Computed values

trigonal ScInAg$_2$O$_4$ (P$\bar{3}$m1), +2% (0001) biaxial strain, out-of-plane dimension fixed by HSEsol → calculated smallest direct gap 2.970 eV
BaTiO3 (Pm-3m), on the lattice of PbTiO3 by PBE0 → calculated smallest direct gap 4.090 eV; vs measured: unstrained BaTiO3 (Pm-3m): band gap = 3.41 eV (thermal gap from high-temperature equilibrium conductivity (above 600 C), conductivity minimum vs PO2)
orthorhombic ordered ZrNCl$_{0.5}$Br$_{0.5}$ (Pmm2), (001) biaxial strain, ε = +0.8% by LDA (VWN) → calculated smallest direct gap 1.669 eV
monoclinic ordered CdSe$_{0.375}$Te$_{0.625}$ (Pm), 33% unlike-species pairs, Pm ordering by hybrid DFT (HSE06) → calculated smallest direct gap 1.113 eV
Ga$_3$Tl$_3$S$_2$Se$_4$, 2D sheet by DFT (PBEsol) → calculated smallest direct gap 1.181 eV
hexagonal ordered CsCdCl$_{1.5}$Br$_{1.5}$ (P$\bar{6}$m2), (10$\bar{1}$0) biaxial strain, ε = +2% by DFT-LDA → calculated smallest direct gap 2.848 eV
hexagonal CaFCl (P6$_3$/mmc), uniaxial strain ε = +1.5% along [1$\bar{1}$00] by HSE06@PBE → calculated smallest direct gap 7.163 eV
monoclinic SnAl$_6$ZnN$_8$ (Pm) by HSE06@PBE → calculated smallest direct gap 3.602 eV
TlSe-type TlInTe$_2$ (I4/mcm) by PBE0 → calculated smallest direct gap 1.443 eV
GeSb2Te4, sheet by WC → calculated smallest direct gap 0.525 eV
β-GaSe (P63/mmc), +2% biaxial strain in the (0001) plane by GW (G0W0 from PBE) → calculated smallest direct gap 1.218 eV; vs measured: unstrained GaSe (P63/mmc): smallest direct gap = 1.97 eV (powder, diffuse reflectance)
trigonal ordered In$_{0.5}$Ga$_{0.5}$N (P3m1) by MS2 → calculated smallest direct gap 0.340 eV; vs measured: In0.5Ga0.5N (alloy, wurtzite, P63mc): band gap = 1.75 eV (film, 295 K, optical absorption)